Calculated properties

1. atokite (Pd3Sn): DFT (PBEsol) atomic volume 16.2 Å³/atom [measured: volume 15.71 Å³/atom (diffraction)]
2. ScAlO3 (R32): DFT-LDA atomic volume 9.8 Å³/atom [measured: ScAlO3 (Pnma): volume 9.30 Å³/atom (293 K, diffraction)]
3. AlGa3As4 (Cm), Cm order with 46% unlike pairs: GFN1-xTB (tight binding) atomic volume 23.4 Å³/atom
4. NbSe8Sn3 (Cmmm), at 1 gigapascals: DFT (PBEsol) (remark: doubtful: the cells may differ in a second way, such as a distortion that only some of them made, so their differences needn't come from the stated change) atomic volume 24.6 Å³/atom
5. CdSb2Sn (R3m), +0.75% strain applied along the [1-100] axis: DFT-LDA atomic volume 33.5 Å³/atom
6. SnCdTe2 (R-3m), at 3 GPa: PET-OMAD-S (machine-learned potential) atomic volume 27.2 Å³/atom
7. Mg5O6Zn (P31m): r2SCAN meta-GGA atomic volume 11.8 Å³/atom
8. N2NbTa (P-6m2), at 6 gigapascals: PET-MAD-S 1.6 (machine-learned potential) atomic volume 10.4 Å³/atom
9. MoSiC2 (P63mc): PET-MAD-S 1.6 (machine-learned potential) atomic volume 11.5 Å³/atom
10. Cu4In3GaO8 (P-3m1), +0.75% biaxial strain in the (0001) plane: DFT (PBEsol) atomic volume 13.1 Å³/atom
11. BaZrGa6 (P4/mmm): PET-OMat-S (machine-learned potential) atomic volume 21.5 Å³/atom
12. copper germanium telluride (Imm2): PET-OMat-S (machine-learned potential) atomic volume 27.5 Å³/atom
13. AsGa2P (Cm): DFT (PBEsol) atomic volume 21.3 Å³/atom
14. BaHf2O6Pb (P4/mmm): DFT (PBEsol) atomic volume 14.1 Å³/atom
15. cesium hexafluorobromate (R-3): PBE+D3(BJ) atomic volume 18.6 Å³/atom [measured: volume 17.48 Å³/atom (diffraction)]
16. CdHg2Te3 (Imm2), -3% equibiaxial strain in (010): Stillinger-Weber (force field) atomic volume 32.7 Å³/atom
17. CuGa2LiS4 (Fmm2): PET-OMat-S (machine-learned potential) atomic volume 19.5 Å³/atom
18. LaLuTi2O6 (I-42m): r2SCAN meta-GGA atomic volume 11.7 Å³/atom
19. CdHg2MgSe4 (Pmm2): DFT (PBEsol) atomic volume 28.3 Å³/atom
20. C2/c clinoferrosilite (ferrous metasilicate), AFM, alternating (001) planes: DFT (PBEsol) atomic volume 11.0 Å³/atom [measured: FeSiO3 (Pbca): volume 10.94 Å³/atom (297 K, diffraction)]
21. Mg2STe (P6_3mc): PET-OMat-S (machine-learned potential) atomic volume 28.3 Å³/atom
22. As4GaInY2 (P4/mmm): DFT (PBEsol) atomic volume 23.0 Å³/atom
23. CoNi2Si6 (P-3m1), +1.5% biaxial strain in the (0001) plane: revPBE atomic volume 13.7 Å³/atom
24. Sr2TiBiO6 (P4/mmm): vdW-DF2 atomic volume 15.4 Å³/atom
25. Hf2ZrMoN4 (P4mm), at 4 GPa: DFT (PBE) atomic volume 11.3 Å³/atom
26. 3R-tungsten disulfide, -0.8% strain applied along the [11-20] axis: PBE+D3(BJ) atomic volume 17.3 Å³/atom [measured: unstrained WS2 (R3m): volume 17.74 Å³/atom (diffraction)]
27. S4Se4Sn3Ti (P-3m1): PET-OMAD-S+D3(BJ) (machine-learned potential) atomic volume 21.5 Å³/atom
28. GeSi2 (P-3m1), -1.2% equibiaxial strain in (0001): DFT (PBEsol) atomic volume 20.6 Å³/atom
29. CrS2 (P-3m1): rev-vdW-DF2 (remark: doubtful: the cells may be in different spin or electronic states, so their differences needn't come from the stated change) atomic volume 16.8 Å³/atom
30. Al3AsIn3Sb5 (Pmm2), +2% equibiaxial strain in (001): r2SCAN meta-GGA atomic volume 31.6 Å³/atom
31. ZnGa2SiO6 (I4/m): r2SCAN+D3(BJ) atomic volume 10.1 Å³/atom
32. MgZn2S3 (Imm2): MACE-MPA-0 (machine-learned potential) atomic volume 21.2 Å³/atom